First-principles data

crystal  symmetry  case  theory  volume [Å³ per atom]  lab value
CuCdGaO3  P3m1  at 8 GPa  AM05+U  10  -
sodium peroxide  Immm  -  PBE  14  NaO (P-62m): volume 12.40 Å³/atom (diffraction)
ZrTi2N3  Immm  -2% biaxial strain in the (001) plane  PBE  10  -
AlBN2  Amm2  at 1.5 GPa  rVV10  11  -